{"formula": "hexagonal close-packed La", "case": "+0.8% biaxial strain in the (0001) plane", "xc": "DFT (r2SCAN)", "average volume per atom [Å³ per atom]": 38, "measured": "unstrained La (Fm-3m): volume 37.13 Å³/atom (diffraction)"}